{"formula": "cubic Cd3ZnO4", "sg": "P-43m, cubic", "case": "+1% (110) biaxial strain", "xc": "HISS", "computed minimum direct energy gap [eV]": 2.007, "energy relative to the unstrained structure [meV atom⁻¹]": 1.524, "average in-plane stress (tensile positive) [GPa]": 1.661, "observed": "unstrained Cd3ZnO4 (alloy, Fm-3m): optical gap = 2.8 eV"}
{"formula": "trigonal BaTa2S6", "sg": "P-31m, trigonal", "xc": "SevenNet-l3i5 (machine-learned potential)", "remark": "without LO-TO splitting", "ω_max(Γ) [cm-1]": 368}
{"formula": "hexagonal V3AlC2", "sg": "P6_3/mmc, hexagonal", "xc": "PET-MAD-S 1.6 (machine-learned potential)", "Hill-averaged shear modulus G_H [GPa]": 153.7, "VRH-averaged elastic modulus E [GPa]": 359.1, "elastic constant C11 [GPa]": 380.6, "elastic constant C12 [GPa]": 58.69, "elastic constant C13 [GPa]": 98.59, "elastic constant C33 [GPa]": 348.9}
{"formula": "ScAl3N4", "sg": "Amm2", "case": "at 10 GPa", "xc": "HSE06", "computed minimum direct energy gap [eV]": 4.470}